First-principles data

Calculations on C11H9N3O4 (P21/m, no. 11) with r2SCAN+rVV10 yield a volume per atom of 9.3 A^3/atom. With r2SCAN meta-GGA, we obtain for erbium zinc phosphide (ErZn3P3) (P63/mmc, no. 194) a volume per atom of 19.1 A^3/atom. With r2SCAN meta-GGA, we obtain for BaVOF5 (Pbcm) a volume per atom of 15.0 A^3/atom. With r2SCAN+U+rVV10, we obtain for copper gold fluoride (CuAuF5) (C2/c, no. 15) a volume per atom of 13.0 A^3/atom. In the lab, CuAuF5 (P-1) shows a volume of 13.74 Å³/atom (diffraction). Calculations on K3MgCl5 (I4/mcm) with r2SCAN+rVV10 yield a volume per atom of 27.2 A^3/atom. Calculations on Rb2KAs2Cl9 (P321) with r2SCAN+rVV10 yield a volume per atom of 27.4 A^3/atom. Calculations on Li2In5 (P4/mbm) with r2SCAN meta-GGA yield a volume per atom of 22.8 A^3/atom. Calculations on BaCa(SeO4)2 (R-3, no. 148) with r2SCAN meta-GGA yield a volume per atom of 15.0 A^3/atom. Calculations on intermetallic FeRh4Zn2In (P4/mmm, no. 123) with r2SCAN meta-GGA yield a volume per atom of 14.1 A^3/atom. Calculations on Ti2SiAsTe2 (P-4m2) with r2SCAN+rVV10 yield a volume per atom of 21.0 A^3/atom. With r2SCAN+U, we obtain for bismuth copper cobalt oxide (BiCu3Co4O12) (Im-3, no. 204) a volume per atom of 9.1 A^3/atom. Calculations on intermetallic Pd2TiSn (I4/mmm, no. 139) with r2SCAN meta-GGA yield a volume per atom of 16.5 A^3/atom. Calculations on vanadium sulfide (VS) (P-6m2, no. 187) with r2SCAN meta-GGA yield a volume per atom of 13.3 A^3/atom. In the lab, VS (P63/mmc) shows a volume of 14.21 Å³/atom (diffraction). With r2SCAN meta-GGA, we obtain for ytterbium osmium boride (Yb2OsB6) (Pbam, no. 55) a volume per atom of 10.4 A^3/atom. With r2SCAN+U+rVV10, we obtain for CsTi(C2O4)2·5H2O (P21/m, no. 11) a volume per atom of 9.7 A^3/atom. With r2SCAN meta-GGA, we obtain for CrTi3S6 (R-3) a volume per atom of 17.7 A^3/atom. With r2SCAN meta-GGA, we obtain for intermetallic Zr2MnRh (Fm-3m, no. 225) a volume per atom of 17.9 A^3/atom. Calculations on Fe5Pt3 (C2/m) with r2SCAN meta-GGA yield a volume per atom of 13.6 A^3/atom. With r2SCAN meta-GGA, we obtain for NbPt2Cu (P4/mmm) a volume per atom of 14.8 A^3/atom. With r2SCAN meta-GGA, we obtain for AgSiBO4 (I-4) a volume per atom of 11.2 A^3/atom. Calculations on intermetallic Sc4Au5Zn (P4/mmm, no. 123) with r2SCAN meta-GGA yield a volume per atom of 18.6 A^3/atom. With r2SCAN meta-GGA, we obtain for intermetallic Nb5Ru6Pt (Immm, no. 71) a volume per atom of 15.6 A^3/atom. With r2SCAN+U, we obtain for Ag2Co3(P2O7)2 (P-1) a volume per atom of 11.4 A^3/atom. As measured, it has a volume of 11.50 Å³/atom (diffraction). Calculations on intermetallic La2CuIn (Fm-3m, no. 225) with r2SCAN meta-GGA yield a volume per atom of 28.4 A^3/atom. With r2SCAN meta-GGA, we obtain for lithium palladium platinum hydride (Li2PdPtH6) (R-3, no. 148) a volume per atom of 8.6 A^3/atom. Calculations on intermetallic YPdAl (Pbcm, no. 57) with r2SCAN meta-GGA yield a volume per atom of 19.9 A^3/atom. Calculations on Cs2Co3(N3)8 (P21/c, no. 14) with r2SCAN meta-GGA yield a volume per atom of 15.8 A^3/atom. In the lab, it shows a volume of 16.21 Å³/atom (diffraction). With r2SCAN meta-GGA, we obtain for intermetallic Fe2IrAl3 (P4/mmm, no. 123) a volume per atom of 12.9 A^3/atom. Calculations on intermetallic Sc6Ag5Zn (Cmmm, no. 65) with r2SCAN meta-GGA yield a volume per atom of 19.7 A^3/atom. Calculations on barium europium zinc telluride (BaEuZnTe3) (Cmcm, no. 63) with r2SCAN+rVV10 yield a volume per atom of 34.0 A^3/atom. With r2SCAN meta-GGA, we obtain for titanium chromium silicide (Ti4CrSi3) (I4/mcm, no. 140) a volume per atom of 14.5 A^3/atom. Calculations on intermetallic HfVSn (P4/nmm, no. 129) with r2SCAN meta-GGA yield a volume per atom of 19.5 A^3/atom.